## tetragonal YHf2Rh3 (P4/mmm, #123)
r2SCAN results
mean atomic volume: 18.3 Å3/atom

## tetragonal La4Ru4Si3Ge (I4mm, #107)
PBEsol results
mean atomic volume: 20.9 Å3/atom

## Cu2ZnGeTe4 (I-4), -1.5% biaxial strain in the (001) plane
r²SCAN+D3(BJ)-ATM+SOC results
mean atomic volume: 26.5 Å3/atom

## HgCd3SeTe3 (P3m1)
HSE06 results
mean atomic volume: 33.7 Å3/atom

## tetragonal Ti3Cu2Pd (P4/mmm, #123)
PBEsol results
mean atomic volume: 14.2 Å3/atom

## rhombohedral SrNiSi2 (R-3m, #166)
PBEsol results
mean atomic volume: 18.5 Å3/atom

## tetragonal AgCuIn (I4mm, #107)
r²SCAN+SOC results
mean atomic volume: 16.8 Å3/atom

## orthorhombic Cd3HgS3Te (Pmm2, #25)
LDA results
mean atomic volume: 26.3 Å3/atom

## cubic cadmium oxide (Fm-3m, #225), -1.6% biaxial strain in the (001) plane
HSE06 results
mean atomic volume: 12.8 Å3/atom
observed: unstrained CdO (Fm-3m): volume = 12.95 Å³/atom (diffraction)

## tetragonal BePbSb2 (I-42d, #122), +1% biaxial strain in the (100) plane
r2SCAN results
mean atomic volume: 29.7 Å3/atom

## monoclinic Si5GeP8 (Cc, #9)
PBEsol results
mean atomic volume: 20.1 Å3/atom

## fcc Ir (Fm-3m), -0.75% uniaxial strain along [111]
GFN1-xTB (tight binding) results
mean atomic volume: 15.2 Å3/atom
observed: unstrained Ir (Fm-3m): volume = 14.15 Å³/atom (diffraction)

## Mo2Sn3Sb (Fmm2)
PET-OMat-S (machine-learned potential) results
mean atomic volume: 21.0 Å3/atom

## rhombohedral AgZn2Ga (R3m, #160)
SOGGA results
mean atomic volume: 15.3 Å3/atom

## cubic CrSn4 (Im-3m, #229)
HISS results
mean atomic volume: 25.9 Å3/atom

## tetragonal K2NiBr5 (I4mm, #107)
SevenNet-l3i5 (machine-learned potential) results
mean atomic volume: 33.2 Å3/atom